MgLa2GeO6 (R-3), at 5 GPa by PBE0 → average volume per atom 11.3 Å^3/atom
V3InC2 (P6_3/mmc) by r²SCAN → average volume per atom 11.8 Å^3/atom
H (Pa-3), at 2 GPa by PBEsol+D3 (remark: doubtful: the pseudopotential, basis or grid may have caused an error) → average volume per atom 6.4 Å^3/atom
RuAl2 (Fddd), -1% biaxial strain in the (100) plane by r²SCAN+SOC → average volume per atom 13.5 Å^3/atom
BaSrO8 (C2) by r²SCAN → average volume per atom 13.2 Å^3/atom
Li2O (P42/mnm), +1.5% uniaxial strain along [100] by PBEsol → average volume per atom 9.4 Å^3/atom [observed: unstrained Li2O (Fm-3m): volume 8.26 Å³/atom (diffraction)]
Be2Zn3CdS4Te2 (P1) by PBEsol → average volume per atom 20.7 Å^3/atom
AgInTe2 (P-4m2) by LDA → average volume per atom 31.6 Å^3/atom [observed: AgInTe2 (I-42d): volume 33.02 Å³/atom (diffraction)]
InGaTe2 (I4/mcm), -1.5% [100] uniaxial strain by PBEsol → average volume per atom 28.3 Å^3/atom
In2IClBr4 (P1) by PET-OMat-S+D3(BJ) (machine-learned potential) → average volume per atom 32.3 Å^3/atom
Ba2SnF8 (C2/m) by r²SCAN+D3(BJ)-ATM → average volume per atom 18.2 Å^3/atom
MgCdGe2P3As (P1), +3% [010] uniaxial strain by PBEsol → average volume per atom 22.8 Å^3/atom
GeS2O8 (C2/m) by r²SCAN+rVV10 → average volume per atom 12.3 Å^3/atom
BeHg7SSe7 (P3m1) by r²SCAN → average volume per atom 27.6 Å^3/atom
In4P3Sb (Amm2) by LC-ωPBE → average volume per atom 26.4 Å^3/atom
Hg2InAlI4 (P1) by PBEsol → average volume per atom 36.6 Å^3/atom
MgAg2SiSe4 (I-42m) by r²SCAN → average volume per atom 25.2 Å^3/atom
ScHfAl4 (F-43m) by vdW-DF-cx → average volume per atom 17.4 Å^3/atom
TiTaAlC (P6_3mc) by r²SCAN+SOC → average volume per atom 14.0 Å^3/atom
Cd6S5Se (P31m) by r²SCAN → average volume per atom 25.9 Å^3/atom
Sc3BiSe4Cl4 (Cm) by r²SCAN+D3(BJ)-ATM → average volume per atom 26.6 Å^3/atom
Pb3SnSe3Te (R3m), -1% biaxial strain parallel to (0001) by r²SCAN+rVV10 → average volume per atom 29.4 Å^3/atom
Cs2CaMgBi2 (P-4m2) by PBEsol → average volume per atom 40.3 Å^3/atom
TiWVC3 (P3m1) by PET-OMAD-S (machine-learned potential) → average volume per atom 9.6 Å^3/atom